Calculated properties

As measured, Hf3S5Se (alloy, P-3m1) has a band gap of 1.73 eV (300 K, optical absorption edge). We ran HSE06+D3(BJ) on Hf3S5Se in R3, #146 and found that its calculated lowest direct bandgap is 2.210 eV, its orientationally averaged effective hole mass (harmonic average) is 0.572 m0, its Voigt–Reuss–Hill shear modulus is 32.53 GPa, its Young's modulus (Voigt–Reuss–Hill average) is 78.66 GPa, its second-order elastic constant C11 is 153.2 GPa and its second-order elastic constant C12 is 27.46 GPa. Measurements on unstrained WO3 (P21/c) find a smallest direct gap of 3.5 eV (direct optical gap, photoelectrochemical). We ran HSE06 on WO3 in Pbcm (+1.5% uniaxial strain along [100], other dimensions held) and found that its calculated lowest direct bandgap is 2.678 eV. When BaWS4 in I41/a is calculated with AM05, the calculated lowest direct bandgap is 1.622 eV. We ran WC on CsLiSeO4 in F-43m, #216 and found that its calculated lowest direct bandgap is 4.303 eV.